[HSE] AuBr7Cs2 in I4/mmm, no. 139: calculated largest eigenvalue gap in the neighborhood of the Fermi level = 2.068 eV, calculated energy of the lowest unoccupied state relative to the highest occupied state = 2.068 eV
[HSE] A-site-ordered perovskite Al4Mn3O12Y, substitutional Pb on the Mn site (PbMn), 1 of 6 replaced (remark: not the ground state; doubtful): calculated largest eigenvalue gap in the neighborhood of the Fermi level = 1.496 eV, calculated energy of the lowest unoccupied state relative to the highest occupied state = 1.169 eV, net spin magnetisation per cell = 19 Bohr magnetons
[DD-r²SCANH] B2CaO6Si in R-3, no. 148, substitutional S on the O site (SO), 16.7% S-doped: calculated largest eigenvalue gap in the neighborhood of the Fermi level = 6.895 eV, calculated energy of the lowest unoccupied state relative to the highest occupied state = 6.895 eV
[HSE] ordered MoS1.5Se0.5 in P-6m2, no. 187, neutral Mo interstitial (Mo_i), 36-atom simulation cell: calculated largest eigenvalue gap in the neighborhood of the Fermi level = 0.348 eV, calculated energy of the lowest unoccupied state relative to the highest occupied state = 0.000 eV; vs observed: MoS1.5Se0.5 (alloy, P63/mmc): optical gap = 1.79 eV (1 layer, photoluminescence)
[ωB97X] F3Y in P-3c1, no. 165: calculated largest eigenvalue gap in the neighborhood of the Fermi level = 15.55 eV, calculated energy of the lowest unoccupied state relative to the highest occupied state = 15.55 eV
[r²SCAN] BaO16Ta6 in Amm2, no. 38, substitutional Se on the O site (SeO) (site 4 of 10), 1 of 32 replaced: calculated largest eigenvalue gap in the neighborhood of the Fermi level = 2.102 eV, calculated energy of the lowest unoccupied state relative to the highest occupied state = 2.102 eV
[HSE] CsNa2As in Pmmn: calculated largest eigenvalue gap in the neighborhood of the Fermi level = 0.707 eV, calculated energy of the lowest unoccupied state relative to the highest occupied state = 0.707 eV
[r²SCAN] AsCdHK2 in P21/m, no. 11, neutral O interstitial (O_i), 30-atom simulation cell: calculated largest eigenvalue gap in the neighborhood of the Fermi level = 1.457 eV, calculated energy of the lowest unoccupied state relative to the highest occupied state = 1.457 eV
[optB88-vdW] wurtzite ZnS in P63mc, neutral Cu interstitial, 36-atom cell: calculated largest eigenvalue gap in the neighborhood of the Fermi level = 1.930 eV, calculated energy of the lowest unoccupied state relative to the highest occupied state = 0.000 eV; vs observed: undoped ZnS (2H, P63mc): band gap = 3.91 eV (2 K, gap at Gamma)
[B3PW91] orthorhombic O3W in Pbcn, no. 60: calculated largest eigenvalue gap in the neighborhood of the Fermi level = 2.958 eV, calculated energy of the lowest unoccupied state relative to the highest occupied state = 2.958 eV; vs observed: O3W (P21/c): band gap = 2.75 eV (crystalline)
[SCAN0] KBrF4 in I4/mcm, Cl substituting for F, 1 in 16: calculated largest eigenvalue gap in the neighborhood of the Fermi level = 5.806 eV, calculated energy of the lowest unoccupied state relative to the highest occupied state = 5.806 eV
[r²SCAN+D3(BJ)] AgNCO in P21/m, Ge substituting for C, 6.25% Ge (remark: doubtful: the cells may differ in a second way, such as a distortion that only some of them made, so their differences needn't come from the stated change): calculated largest eigenvalue gap in the neighborhood of the Fermi level = 2.591 eV, calculated energy of the lowest unoccupied state relative to the highest occupied state = 2.591 eV
[r²SCAN+rVV10] MoO4Tl2 in C2, no. 5, substitutional vanadium on the Mo site, 1 of 4 replaced: calculated largest eigenvalue gap in the neighborhood of the Fermi level = 2.250 eV, calculated energy of the lowest unoccupied state relative to the highest occupied state = 0.309 eV
[HISS] ZrP2O6F2, sheet: calculated largest eigenvalue gap in the neighborhood of the Fermi level = 7.106 eV, calculated energy of the lowest unoccupied state relative to the highest occupied state = 7.106 eV
[r²SCAN0] F6NiRh in R-3, no. 148: calculated largest eigenvalue gap in the neighborhood of the Fermi level = 3.387 eV, calculated energy of the lowest unoccupied state relative to the highest occupied state = 3.387 eV, largest single-site spin moment (m_max) = 1.833 Bohr magnetons
[DD-r²SCANH] AlGa7Se5Te3 in P3m1, no. 156, substitutional Cl on the Se site (ClSe) (site 4 of 5), 6.67% Cl-doped: calculated largest eigenvalue gap in the neighborhood of the Fermi level = 1.056 eV, largest single-site spin moment (m_max) = 0.083 Bohr magnetons
[GGA-PBEsol] Cu2GeO4 in Fddd, no. 70, substitutional Mo on the Ge site (MoGe), 1 of 4 replaced (remark: doubtful): calculated largest eigenvalue gap in the neighborhood of the Fermi level = 0.434 eV
[HSE] Cd2Te7Zn5 in R3m, no. 160, neutral vacancy on the Te sublattice (VTe) (site 2 of 7), 42-atom simulation cell: calculated largest eigenvalue gap in the neighborhood of the Fermi level = 1.775 eV, calculated energy of the lowest unoccupied state relative to the highest occupied state = 1.775 eV
[r²SCAN] ordered Ga0.5Al0.5As in P1, no. 1, substitutional Ge on the As site (GeAs) (site 1 of 6), 1 of 12 replaced: calculated largest eigenvalue gap in the neighborhood of the Fermi level = 1.125 eV, calculated energy of the lowest unoccupied state relative to the highest occupied state = 0.000 eV
[HSE] MgO3Zn2 in Pmn21, no. 31, neutral vacancy on the Mg sublattice (VMg), 48-atom simulation cell: calculated largest eigenvalue gap in the neighborhood of the Fermi level = 2.244 eV, calculated energy of the lowest unoccupied state relative to the highest occupied state = 0.161 eV, net spin magnetisation per cell = 2 Bohr magnetons, largest single-site spin moment (m_max) = 0.424 Bohr magnetons; vs observed: MgO3Zn2 (alloy, P63mc): band gap = 3.99 eV (film, optical transmission)
[HSE] As3CsMg2Zn2 in P-4m2, no. 115, neutral vacancy on the As sublattice (VAs) (4-fold site), 32-atom simulation cell (remark: doubtful: a missing or small moment may come from starting with too little spin, or none): calculated largest eigenvalue gap in the neighborhood of the Fermi level = 0.567 eV, calculated energy of the lowest unoccupied state relative to the highest occupied state = 0.000 eV, net spin magnetisation per cell = 0.000 Bohr magnetons, largest single-site spin moment (m_max) = 0.000 Bohr magnetons
[HSE] SrAg2GeS3Se in P1, As substituting for S (site 3 of 3), 1 in 12: calculated largest eigenvalue gap in the neighborhood of the Fermi level = 1.083 eV, calculated energy of the lowest unoccupied state relative to the highest occupied state = 0.000 eV
[r²SCAN+rVV10+SOC] AlAs5Ga5Sb in Cm, no. 8: calculated largest eigenvalue gap in the neighborhood of the Fermi level = 0.779 eV, calculated energy of the lowest unoccupied state relative to the highest occupied state = 0.779 eV
[HSE12] tetragonal zircon BiVO4 in I41/amd, S substituting for O, 1 in 24: calculated largest eigenvalue gap in the neighborhood of the Fermi level = 3.988 eV, calculated energy of the lowest unoccupied state relative to the highest occupied state = 3.988 eV